First-principles data

r2SCAN meta-GGA gives Cu1 O2 Pd1 in Pmna an average volume per atom of 11.6 Å^3/atom.
r2SCAN meta-GGA predicts that Ag7 Ga7 Mo1 S12 Te4 Zn1 in P1 has an average volume per atom of 23.3 Å^3/atom.
r2SCAN meta-GGA gives Ba2 In1 Nb3 O10 in Amm2 an average volume per atom of 15.5 Å^3/atom.
r2SCAN meta-GGA gives Ga2 Hg2 Ni3 in I4/mmm an average volume per atom of 14.4 Å^3/atom.
r2SCAN meta-GGA gives Cu2 P2 Zr1 in Pnma an average volume per atom of 15.2 Å^3/atom.
r2SCAN meta-GGA predicts that KNaUSiO6 in P42/m has an average volume per atom of 14.4 Å^3/atom.
Experiment gives YTaO4 (P2/c) a volume of 12.25 Å³/atom (diffraction). r2SCAN meta-GGA predicts that M'-YTaO4 in P2/c has an average volume per atom of 12.3 Å^3/atom.
Measurements on PtGe (Pnma) find a volume of 16.14 Å³/atom (diffraction). r2SCAN meta-GGA gives PtGe in Cmc21 an average volume per atom of 17.1 Å^3/atom.
r2SCAN meta-GGA predicts that S2 Sc1 in C2/m has an average volume per atom of 19.7 Å^3/atom.
r2SCAN+rVV10 gives C1 La2 in R-3m an average volume per atom of 27.6 Å^3/atom.
r2SCAN+rVV10 gives In2 O7 Ru2 in Fd-3m an average volume per atom of 11.2 Å^3/atom.
DFT (PBEsol) gives Mg5 Si3 in P6₃/m an average volume per atom of 19.1 Å^3/atom.
r2SCAN meta-GGA predicts that ordered CuAuTe₂.₅Se₀.₅ in Pmmn has an average volume per atom of 26.2 Å^3/atom.
r2SCAN meta-GGA predicts that Ba3PbBi4O12 in R-3 has an average volume per atom of 16.4 Å^3/atom.
r2SCAN meta-GGA gives Ca2 Li2 Mg1 Sn2 Te6 in R-3m an average volume per atom of 29.4 Å^3/atom.
r2SCAN meta-GGA gives As3 Bi1 O6 in P-1 an average volume per atom of 16.2 Å^3/atom.
r2SCAN meta-GGA gives C1 Ru3 Ta1 in Pm-3m an average volume per atom of 13.1 Å^3/atom.
r2SCAN meta-GGA gives Mg3 P8 Pt1 Si4 in P-4 an average volume per atom of 20.1 Å^3/atom.
r2SCAN+rVV10 predicts that Ba3 Bi7 Pt2 in P2/m has an average volume per atom of 31.9 Å^3/atom.
r2SCAN meta-GGA predicts that Mn1 O4 Ti2 in Pnnm has an average volume per atom of 11.2 Å^3/atom.
r2SCAN+rVV10 gives N2 Sc2 Zr1 in P-3m1 an average volume per atom of 14.3 Å^3/atom.
r2SCAN+rVV10 predicts that SrTm2Se4 in Pnma has an average volume per atom of 26.6 Å^3/atom.
r2SCAN meta-GGA predicts that Al3 C3 Hf2 V4 in C2/c has an average volume per atom of 13.0 Å^3/atom.
r2SCAN meta-GGA predicts that Na3VO4 in I-42m has an average volume per atom of 14.7 Å^3/atom.